DFT results

When Rb2CdF2I2 (I4/mmm) is calculated with DFT (PBEsol), the volume is 28.0 A^3/atom.
When CoMn (Pmma) (external pressure of 2 GPa) is calculated with DFT (r2SCAN), the volume is 10.0 A^3/atom.
When CaCoH6Li (F-43m) is calculated with DFT (LDA), the volume is 8.0 A^3/atom.
When C (Fd-3m) (+1.5% biaxial strain in the (110) plane) is calculated with DFT (r2SCAN), the volume is 5.8 A^3/atom. Measurements on unstrained C (Fd-3m) find a volume of 5.67 Å³/atom (293 K, diffraction).